C₅N₄ (R3c, No. 161) | r²SCAN+rVV10 | shear modulus: 9 GPa | E: 22 GPa
Zr₃MgN (Pm-3m, No. 221) | DFT-r2SCAN | K0: 133 GPa
MgCsF₃ (Pm-3m, No. 221) | a hybrid's calculation of manganese's light (HSE06 ΔSCF on r²SCAN+U's structure, scaled to measurement) | Eem(Mn²⁺): 2.333 eV
Cu₂RuY₃ (P4/mmm, No. 123) | DFT-r2SCAN | volume per atom: 20.4 Å³/atom
MnPO4 (Pnma) | r²SCAN+U | largest site-resolved magnetic moment: 3.31 Bohr magnetons | volume magnetization μ0M: 0.70 T | energy of the lowest non-ferromagnetic order relative to the ferromagnetic state: 4 meV per magnetic atom
monoclinic Al₂Y₄O₉, aluminum-site beryllium (Be_{Al}) | the study of a defect (r²SCAN, along one configuration coordinate) | FWHM of the defect emission band at 300 K: 0.86 eV | defect Huang-Rhys factor S: 27.2
Mg₃AgO₄ (Pm-3m, No. 221) | DFT-r2SCAN | density: 4.96 g/cm³ | E_hull (compound itself excluded from the hull): 110 meV/atom | crystal binding energy relative to isolated atoms: 4.58 eV/atom | DOS at EF: 0.12 per eV per atom
SnPb₂₃O₂₄ (011) surface (Amm2, No. 38) | r²SCAN+rVV10 | surface energy per unit area: 0.46 J/m2
LiNdSn2O6 (Pmc21), (100) surface | DFT-r2SCAN | surface energy per unit area: 1.47 J/m2
BiCaO₃ (P2₁/c, No. 14) | DFT-HSE06 | theoretical Eg^dir: 2.47 eV | density: 6.90 g/cm³
chalcopyrite-type BeSiP₂ (102) surface | DFT-r2SCAN | surface energy per unit area: 1.27 J/m2
ordered Mg₀.₅Zn₀.₅SnAs₂ (I-4, No. 82), tin-site aluminum (Al_{Sn}) | a hydrogen-like model (on r²SCAN+rVV10's band mass) (remark: a hydrogen-like estimate) | acceptor ionisation energy (EA − EV): 0.02 eV | trap depth of the deepest defect level, relative to the nearest band edge: 0.02 eV
In₂Ni₆Gd₃ (Im-3m, No. 229) | DFT-r2SCAN | lowest E_f (antisite pair): 0.90 eV
BaAg2SnS4 (I222) | DD-RSH-CAM with spin-orbit coupling | theoretical Eg: 1.83 eV [experiment: band gap 1.77 eV (powder, UV-Vis-NIR diffuse reflectance)]
TbGaO3 (Pnma), no spin | r²SCAN+rVV10 | density: 8.36 g/cm³
zinc blende MgSe (110) surface (F-43m, No. 216), atoms: as cut | r²SCAN+rVV10 | semilocal IP: 5.54 eV | electron affinity χ from a semilocal functional: 2.21 eV